formula & symmetry & case & measured & method & remark & result \\
\hline
CaMgCo₂Si₂ & P3̄m1, #164 & - & - & r²SCAN & - & density of states within about 0.2 eV of the Fermi level 0.334 states/eV per atom; spin polarisation near the Fermi level 27.01 %; largest spin moment on one atom 0.623 μB \\
In₂Se (indium(I) selenide) & P3̄m1, #164 & - & - & GGA-PBEsol & - & volume 26 Å³/atom \\
Ge2STe3 & P-3m1 & - & - & DFT-LDA & - & density of states within about 0.4 eV of the Fermi level 0.552 states/eV per atom \\
Mg₂LaTaO₆ & R3̄, #148 & - & - & GGA-PBEsol & - & volume 13 Å³/atom \\
H₄NiO₂F₂ & C2/m, #12 & - & - & r²SCAN & - & net magnetic moment 0.2 μB/atom \\
Pt₃O₈ & R3̄, #148 & under biaxial strain of +1% in the (0001) plane & - & PET-OMAD-S (machine-learned potential) & - & energy relative to the unstrained cell 1.927 meV/atom; mean in-plane stress, positive in tension 2.804 GPa \\
Sn₂ZrPbO₆ & P4mm, #99 & pressure: 2.5 GPa & - & SCAN & - & hole mass (harmonic mean over directions) 0.756 m_e \\
MgZnSeTe & Pmm2, #25 & - & - & LAK & - & volume 29 Å³/atom \\
WNI & - & two-dimensional (2D) nanosheet & - & r²SCAN & - & work function 3.5 eV \\
LaMoN3 & P21/m & +2% biaxial strain in the (001) plane, other dimensions held & - & GGA-PBEsol & - & mean electron effective mass 0.93 m_e \\
AgCuHgGeTe₄ & C2, #5 & chemically ordered, C2 & - & PET-OMat-S (machine-learned potential) & - & highest zone-centre vibration of the computed cell 196.8 cm⁻¹; energy relative to the I-4 order 53.26 meV/atom \\
Ru₂CoSi & F4̄3m, #216 & constrained to the Fe₂CoSi lattice & - & MACE-MPA-0 (machine-learned potential) & - & elastic constant C11 391.8 GPa; elastic constant C12 499.2 GPa; elastic constant C44 136.9 GPa \\
ScGeTe₄ & Cmc2₁, #36 & pressure: 1.5 GPa & - & r2SCAN+rVV10 & - & volume 28 Å³/atom \\
C14H14N4O6 & P-1 & - & - & N12 & doubtful: it includes the strain energy of another functional's geometry & formation energy -0.4 eV/atom \\
PbSn₄Te₅ & I4/m, #87 & - & - & r²SCAN & - & volume 33 Å³/atom \\
Ba₂CaReO₆ & I4/m, #87 & - & - & HSE & - & density of states within about 0.2 eV of the Fermi level 0.408 states/eV per atom \\
KSnAs & P6₃mc, #186 & - & a = 4.103, c = 12.845 Å & r²SCAN & - & lattice constant a 4.139 Å; lattice constant c 12.81 Å; density 4.067 g/cm³; mean distance to the nearest neighbour 2.921 Å; shortest distance from Sn to its first shell of neighbours 2.729 Å; longest distance from Sn to its first shell of neighbours 2.729 Å \\
VCu & Pm3̄m, #221 & - & - & GGA-PBEsol & - & volume 12 Å³/atom \\
RbCr₅S₈ & C2/m, #12 & under biaxial strain of +1% in the (001) plane & - & r²SCAN & - & largest spin moment on one atom 3.085 μB; energy relative to the unstrained cell 1.626 meV/atom; mean in-plane stress, positive in tension 1.420 GPa \\
BaLaAlO₄ & I4mm, #107 & - & - & MS-PBEl & doubtful: it includes the strain energy of another functional's geometry & formation energy -3.0 eV/atom \\
V₂P (divanadium phosphide) & I4/mcm, #140 & - & - & GGA-PBEsol & - & formation energy -0.8 eV/atom \\
Ga₂Al₆N₄Sb₃As & Cm, #8 & +3% uniaxial deformation along [010] & - & r²SCAN & - & volume 19 Å³/atom \\
CaIr₂Ga₂ & P4/mbm, #127 & - & - & PET-MAD-S 1.6 (machine-learned potential) & - & lowest optical phonon at the zone centre (negative if imaginary) 15.31 cm⁻¹ \\
MgY₂Ni₄Si₃ & P4̄m2, #115 & under biaxial strain of +1.5% in the (110) plane & - & HSE12 & - & density of states within about 0.2 eV of the Fermi level 0.335 states/eV per atom \\
MgZn₅S₆ & C222, #21 & -2% uniaxial deformation along [001] & - & PET-OMAD-S+D3(BJ) (machine-learned potential) & - & volume 19 Å³/atom \\
Ca₃TaO₆ & C2/m, #12 & under biaxial strain of +4.5% in the (100) plane & - & MACE-MPA-0 (machine-learned potential) & - & energy relative to the unstrained cell 31.18 meV/atom; mean in-plane stress, positive in tension 7.534 GPa \\
Mn₅Tl₂Al & I4/mmm, #139 & - & - & vdW-DF-cx & not the ground state; doubtful: it includes the strain energy of another functional's geometry & formation energy 0.4 eV/atom \\
C₁₂H₁₄N₄O₆Cd & P1̄, #2 & - & - & PBEsol+D3 & - & mean electron effective mass 1.87 m_e \\
Cd₃Hg₂Zn₃S₈ & P3m1, #156 & -1% uniaxial deformation along [0001] & - & HSE & - & calculated band gap 1.6 eV \\
Cs₂ZrClBr₅ & I4mm, #107 & - & - & GGA-PBEsol & - & volume 34 Å³/atom \\
Ni9AlSn2 & P4/mmm & - & - & MACE-MPA-0 (machine-learned potential) & - & volume 12 Å³/atom \\
NiCu₇ & I4/mmm, #139 & - & - & GFN1-xTB (tight binding) & - & shear modulus (Hill average) 18.71 GPa; Young's modulus (Hill average) 51.79 GPa; elastic constant C11 88.77 GPa; elastic constant C12 69.72 GPa; elastic constant C13 65.75 GPa; elastic constant C33 88.75 GPa \\